{"compound": "GaB3P4", "space_group": "Cm, no. 8", "method": "GAM", "volume [Å³/atom]": 13.6}
{"compound": "L10 MnNi", "space_group": "P4/mmm", "method": "LDA+SOC", "density of states within about 0.4 eV of the Fermi level [states/eV per atom]": 1.091, "largest spin moment on one atom [μB]": 2.897, "largest orbital moment on one atom, in size [μB]": 0.016}
{"compound": "Be2Sn2P3As", "space_group": "C2", "system": "-1.2% biaxial strain in the (001) plane", "method": "PBEsol", "lowest optical phonon at the zone centre (negative if imaginary) [cm⁻¹]": 89.27}
{"compound": "LaGa3Al2", "space_group": "P-3m1, no. 164", "method": "HSE06", "remark": "doubtful: it includes the strain energy of another functional's geometry", "formation energy [eV/atom]": -0.42}
{"compound": "PtAgC4N4", "space_group": "Cmcm, no. 63", "method": "r2SCAN+D3(BJ)", "remark": "doubtful: two programs disagree under rVV10", "lattice constant b [Å]": 10.48, "lattice constant c [Å]": 6.493}
{"compound": "ordered In0.5Ga0.5Se", "space_group": "Cm, no. 8", "method": "HSE06", "formation energy [eV/atom]": -0.57}
{"compound": "Mg2Cd3S4Se", "space_group": "R3m, no. 160", "system": "(10-10) in-plane biaxial strain of -0.75%", "method": "r2SCAN", "theoretical band gap [eV]": 1.66}
{"compound": "TiNb2Au9", "space_group": "P-3m1, no. 164", "method": "PBEsol", "volume [Å³/atom]": 17.3}
{"compound": "Ga3P2As", "space_group": "I-4m2, no. 119", "system": "(001) in-plane biaxial strain of -1%", "method": "GFN1-xTB (tight binding)", "volume [Å³/atom]": 22.7}
{"compound": "Zr2SiAsTe2", "space_group": "P-4m2, no. 115", "system": "(001) plane strained biaxially by +2.25%, remaining dimensions unchanged", "method": "r2SCAN+D3(BJ)", "mean distance to the nearest neighbour [Å]": 2.836, "shortest distance from Zr to its first shell of neighbours [Å]": 2.805, "longest distance from Zr to its first shell of neighbours [Å]": 3.007}
{"compound": "MgTi2B6", "space_group": "P6/mmm", "method": "PBEsol", "resistivity at 300 K [μΩ cm]": 9.8}
{"compound": "CdZn3Se3Te", "space_group": "Cm, no. 8", "method": "Stillinger-Weber (force field)", "volume [Å³/atom]": 25.3}
{"compound": "NaLi2Zr3Rh3Sn3", "space_group": "Imm2", "system": "at 12 GPa", "method": "HISS", "theoretical band gap [eV]": 2.01}
{"compound": "LaFClI", "space_group": "R3m, no. 160", "system": "(0001) in-plane biaxial strain of -0.75%", "method": "HSE06+D3", "lattice constant a [Å]": 4.194, "lattice constant c [Å]": 22.12, "density [g/cm³]": 4.736, "mean distance to the nearest neighbour [Å]": 2.782, "shortest distance from Cl to its first shell of neighbours [Å]": 2.964, "longest distance from Cl to its first shell of neighbours [Å]": 2.970}
{"compound": "Ga3AlP2Sb2", "space_group": "P3m1, no. 156", "method": "PBEsol", "density of states within about 0.2 eV of the Fermi level [states/eV per atom]": 0.070, "shear modulus (Hill average) [GPa]": 35.05, "Young's modulus (Hill average) [GPa]": 89.01, "elastic constant C11 [GPa]": 113.0, "elastic constant C12 [GPa]": 44.67, "elastic constant C13 [GPa]": 31.17}
{"compound": "YVO4", "space_group": "P4/nbm, no. 125", "measured": "YVO4 (I41/amd): band gap = 3.8 eV", "method": "SG4", "theoretical smallest direct gap [eV]": 2.189}
{"compound": "MgZn2Se3", "space_group": "P31m, no. 157", "method": "r2SCAN", "density [g/cm³]": 4.535, "mean distance to the nearest neighbour [Å]": 2.470, "lattice constant a [Å]": 7.051, "lattice constant c [Å]": 6.667, "mean distance from the Se site to its 4 nearest neighbours [Å]": 2.496}
{"compound": "Sr3InO", "space_group": "Pm-3m", "method": "TM", "density of states within about 0.2 eV of the Fermi level [states/eV per atom]": 0.922}
{"compound": "Ba2WO5", "space_group": "Pnma, no. 62", "system": "+2% uniaxial deformation along [001]", "measured": "unstrained Ba2WO5 (Pnma): band gap = 3.9 eV (powder, UV-vis diffuse reflectance)", "method": "PBEsol", "theoretical band gap [eV]": 2.85}
{"compound": "Cd5SeTe4", "space_group": "R3m", "system": "-2% biaxial strain in the (0001) plane", "method": "HSE06", "lattice constant a [Å]": 4.492, "lattice constant c [Å]": 57.00, "density [g/cm³]": 5.759, "mean distance to the nearest neighbour [Å]": 2.763, "shortest distance from Te to its first shell of neighbours [Å]": 2.800, "longest distance from Te to its first shell of neighbours [Å]": 2.839}
{"compound": "BeHgZn2S4", "space_group": "R3m", "method": "MACE-MPA-0 (machine-learned potential)", "volume [Å³/atom]": 20.3}
{"compound": "C15 NbCr2", "space_group": "Fd-3m, no. 227", "system": "(001) in-plane biaxial strain of +0.5%", "method": "r2SCAN", "density of states within about 0.2 eV of the Fermi level [states/eV per atom]": 0.997, "energy relative to the unstrained cell [meV/atom]": 0.469, "mean in-plane stress, positive in tension [GPa]": 1.115}
{"compound": "ordered ZnSe0.25Te0.75", "space_group": "P3m1, no. 156", "method": "mTASK", "electron effective mass [m_e]": 0.19}
{"compound": "Ca2CoNiIn4", "space_group": "Amm2, no. 38", "method": "MACE-MPA-0 (machine-learned potential)", "remark": "without LO-TO splitting", "highest zone-center phonon [cm-1]": 167}
{"compound": "BaCaF2Br2", "space_group": "P4mm", "method": "r2SCAN", "remark": "doubtful: two programs disagree under PBEsol", "mean lattice thermal conductivity at 300 K [W/(m K)]": 1.108, "lattice thermal conductivity across the c axis at 300 K [W/(m K)]": 1.361, "lattice thermal conductivity along the c axis at 300 K [W/(m K)]": 0.603, "mean lattice thermal conductivity at 300 K with a single isotope of each element [W/(m K)]": 1.110}
{"compound": "YPb2SbO6", "space_group": "C2/m, no. 12", "system": "[001]–[010] shear strain: +1.5%", "method": "r2SCAN", "energy relative to the unstrained cell [meV/atom]": 0.673, "shear stress [GPa]": 1.002}
{"compound": "LaYV2O8", "space_group": "I-4m2, no. 119", "system": "at p = 9 GPa", "method": "HSE06", "theoretical smallest direct gap [eV]": 4.708}
{"compound": "1T-PdS2", "space_group": "P-3m1, no. 164", "system": "with the lattice vectors of PdSe2", "measured": "PdS2 (Pbca): highest zone-centre phonon = 482 cm⁻¹ (film, 10 nm, polarized Raman)", "method": "BEEF-vdW", "remark": "without LO-TO splitting", "highest zone-center phonon [cm-1]": 287}
{"compound": "Mg2Pt4Pd2B", "space_group": "I4/mmm, no. 139", "method": "LDA", "volume [Å³/atom]": 14.1}
{"compound": "KLi2SbS4", "space_group": "I-42m, no. 121", "method": "PBEsol", "hole mass (harmonic mean over directions) [m_e]": 2.080, "shear modulus (Hill average) [GPa]": 14.31, "Young's modulus (Hill average) [GPa]": 36.48, "elastic constant C11 [GPa]": 54.94, "elastic constant C12 [GPa]": 25.02, "elastic constant C13 [GPa]": 17.96}
{"compound": "BaZnAsH", "space_group": "P3m1, no. 156", "method": "r2SCAN", "density [g/cm³]": 5.607, "mean distance to the nearest neighbour [Å]": 2.136, "lattice constant a [Å]": 4.334, "lattice constant c [Å]": 5.073, "mean distance from the As site to its 3 nearest neighbours [Å]": 2.546}
{"compound": "YCuBC", "space_group": "P4/nmm, no. 129", "method": "r2SCAN", "resistivity at 300 K [μΩ cm]": 27.9}